Within HISS, a Mn_{Ag} center (site 1 of 3) in silver tin selenide (Ag2SnSe3) (#43) (1-in-8 replacement) (remark: doubtful: the moment doesn't fit the electron count, so bands are partly filled on this k-mesh) is found to have a calculated largest spacing between adjacent energy levels near the Fermi level of 0.320 eV, a calculated occupied-unoccupied gap of 0.000 eV, a net μ_spin per cell of 4.5 μ_B and a maximum spin magnetic moment on a single atom of 4.455 μ_B. In experiments on undoped Ag2SnSe3 (phase not stated), the band gap is 0.81 eV (293 K, photoelectric gap, photoconductivity). Within PBE0, a Te_{Mg} center in zinc blende MgSe (#216) (1-in-27 replacement) is found to have a calculated largest spacing between adjacent energy levels near the Fermi level of 2.727 eV and a calculated occupied-unoccupied gap of 2.727 eV. In experiments on undoped MgSe (zinc blende, F-43m), the band gap is 4.05 eV (300 K). Within HSE06, a N_{O} center (3-fold site) in CaH2PbO2Br2 (#8) (1-in-8 replacement) (remark: doubtful) is found to have a calculated largest spacing between adjacent energy levels near the Fermi level of 2.110 eV. Ge substituting for Sb in Ca2Sb2O7 (Fd-3m) (1 in 8) was studied in HISS, where its calculated largest spacing between adjacent energy levels near the Fermi level equals 2.245 eV, its calculated occupied-unoccupied gap equals 0.000 eV, its net μ_spin per cell equals 1 μ_B and its maximum spin magnetic moment on a single atom equals 0.251 μ_B. Experiment gives undoped Ca2Sb2O7 (orthorhombic, Imma) a band gap of 4.5 eV (powder, UV-vis diffuse reflectance). rubidium chromium hydride (Rb3CrH6) (#225) was studied in DSH, where its calculated largest spacing between adjacent energy levels near the Fermi level equals 6.213 eV, its calculated occupied-unoccupied gap equals 6.213 eV and its maximum spin magnetic moment on a single atom equals 3.176 μ_B. A Ti_{Sc} center (site 1 of 2) in scandium gallium aluminum nitride (Sc2GaAl3N6) (#99) (1-in-8 replacement) was studied in HSE06 (remark: doubtful: the k-mesh, or the interpolation on it, may be too coarse), where its calculated largest spacing between adjacent energy levels near the Fermi level equals 0.490 eV. Within r2SCAN0, NaSc2BiO6 (R3) (remark: doubtful) is found to have a calculated largest spacing between adjacent energy levels near the Fermi level of 4.284 eV. Within PBEsol+D3(BJ), S substituting for O (3-fold site) in Ca4Al6O13 (I-43m) (3.85% S) is found to have a calculated largest spacing between adjacent energy levels near the Fermi level of 3.616 eV and a calculated occupied-unoccupied gap of 3.616 eV. A S_{O} center (next to 2 Mn and 1 W) in manganese hafnium tungsten oxide (Mn2HfWO8) (#65) (1-in-16 replacement) was studied in B3LYP (remark: not the ground state; doubtful), where its calculated largest spacing between adjacent energy levels near the Fermi level equals 2.379 eV and its calculated occupied-unoccupied gap equals 2.379 eV. A C_{Ge} center in GeSi7 (#13) (1-in-4 replacement) was studied in MS-PBEl, where its calculated largest spacing between adjacent energy levels near the Fermi level equals 0.875 eV and its calculated occupied-unoccupied gap equals 0.875 eV. Within HSE06, a P_{As} center in BaNi2As2O8 (#148) (1-in-8 replacement) is found to have a calculated largest spacing between adjacent energy levels near the Fermi level of 4.802 eV, a calculated occupied-unoccupied gap of 4.802 eV, a net μ_spin per cell of 16 μ_B and a maximum spin magnetic moment on a single atom of 1.754 μ_B. Within HSE06, an As_{Te} center (2-fold site) in gallium telluride (Ga2Te3) (#109) (1-in-18 replacement) is found to have a calculated largest spacing between adjacent energy levels near the Fermi level of 0.811 eV, a calculated occupied-unoccupied gap of 0.811 eV, a net μ_spin per cell of 1 μ_B and a maximum spin magnetic moment on a single atom of 0.455 μ_B. Measurements on undoped Ga2Te3 (sphalerite, F-43m) find a band gap of 1.35 eV (298 K). Within HSE06@PBE, Si5Ge3Sn2 (#8) is found to have a calculated largest spacing between adjacent energy levels near the Fermi level of 0.580 eV and a calculated occupied-unoccupied gap of 0.580 eV. Within HSE06, a neutral Fe vacancy in elpasolite-type K2LiFeF6 (Fm-3m) (40-atom cell) is found to have a calculated largest spacing between adjacent energy levels near the Fermi level of 1.487 eV, a calculated occupied-unoccupied gap of 1.363 eV, a net μ_spin per cell of 12 μ_B and a maximum spin magnetic moment on a single atom of 3.587 μ_B. A Pd_{Ir} center in HfFeIrGa intermetallic (#216) (1-in-8 replacement) was studied in HSE06, where its calculated largest spacing between adjacent energy levels near the Fermi level equals 0.573 eV and its calculated occupied-unoccupied gap equals 0.000 eV. Within SCAN+rVV10, CoC4N2H8O4 (C2/m) is found to have a calculated largest spacing between adjacent energy levels near the Fermi level of 1.690 eV and a calculated occupied-unoccupied gap of 1.690 eV.